Calculated properties

GGA-PBEsol predicts that a (110) slab of Hf$_{3}$Ni$_{2}$Si$_{4}$ (hafnium nickel silicide) (C2/m, no. 12) (thickness t = 10.7 Å) has a work function of 3.84 eV.
vdW-DF-cx predicts that IrSbTe (001) (P2$_{1}$3, no. 198) (thickness t = 6.4 Å) has a calculated band gap of 0.36 eV.
r2SCAN meta-GGA predicts that Ba$_{2}$LaTaO$_{6}$ (barium lanthanum tantalum oxide) (R$\bar{3}$, no. 148) has a calculated widest gap near the Fermi level of 4.191 eV and a calculated gap between filled and empty levels of 4.191 eV.
r2SCAN meta-GGA predicts that the (110) surface of Ba3ZnN2O (P4/mmm) (8.6 Å film) has a calculated band gap of 0.78 eV.
r2SCAN meta-GGA predicts that the (10-10) surface of UAu2 (P6/mmm) (4.1 Å film) (remark: not the ground state) has a net moment of 1.31 μB per atom.
r2SCAN+D3(BJ) predicts that I substituting for Te (site 1 of 4) in HfZrTa2Te8 (P-3m1) (1 in 24) has a lattice constant a of 3.846 Å, a lattice constant c of 27.18 Å, a mean distance from the doped site to its 3 nearest neighbours of 2.988 Å and a change in volume per atom of 0.701 %.
GGA-PBEsol gives a neutral Mn vacancy in Mn2PtNi5 (Pbam) (32-atom cell) a density of states within about 0.4 eV of the Fermi level of 1.246 states/eV per atom, a spin polarisation near the Fermi level of 9.49 %, a net spin moment of the cell of 33.03 μB and a largest spin moment on one atom of 3.130 μB.
DFT-LDA predicts that TiWO3 (C2/m) has a density of states within about 0.2 eV of the Fermi level of 0.562 states/eV per atom.
r2SCAN meta-GGA gives iridium-site tungsten (W$_\text{Ir}$) in A15 IrCr$_{3}$ (1/8 substitution) a density of states within about 0.4 eV of the Fermi level of 1.232 states/eV per atom.
GGA-PBEsol gives Hf$_{2}$TiCrN$_{4}$ (hafnium titanium chromium nitride) (I$\bar{4}$m2, no. 119) a lowest optical phonon at the zone centre (negative if imaginary) of 103.6 cm⁻¹.
r2SCAN meta-GGA predicts that substitutional lithium (Li$_\text{Ti}$) (14-fold site) in omega-Ti (x_Li = 5.56%) has a density of states within about 0.4 eV of the Fermi level of 1.024 states/eV per atom.
PBEsol+DMFT gives boron-site manganese (Mn$_\text{B}$) in chalcopyrite CuBSe$_{2}$ (1/10 substitution) a largest lasting moment of a d shell in the paramagnet of 4.580 μB and a largest instantaneous moment of a d shell of 4.631 μB.
r2SCAN meta-GGA gives a (010) film of Cs4PtO4 (about 13 Å thick (on the ordered crystal's own axes)) a work function of 3.35 eV.
MS2 gives InNbO4 (P2/c) a volume of 12.1 Å³ per atom. When InNbO4 (P2/c) is measured, the volume is 11.96 Å³/atom (diffraction).
vdW-DF3-opt2 predicts that W5Mo3 (P4/mmm) (remark: doubtful) has a density of states within about 0.2 eV of the Fermi level of 0.485 states/eV per atom.
r2SCAN meta-GGA predicts that Pd$_{6}$BC (P312, no. 149) has a density of 10.37 g/cm³, a mean distance to the nearest neighbour of 2.069 Å, a lattice constant a of 5.055 Å, a lattice constant c of 4.784 Å, a mean distance from B to its 6 nearest neighbours of 2.099 Å and a mean distance from C to its 6 nearest neighbours of 2.065 Å.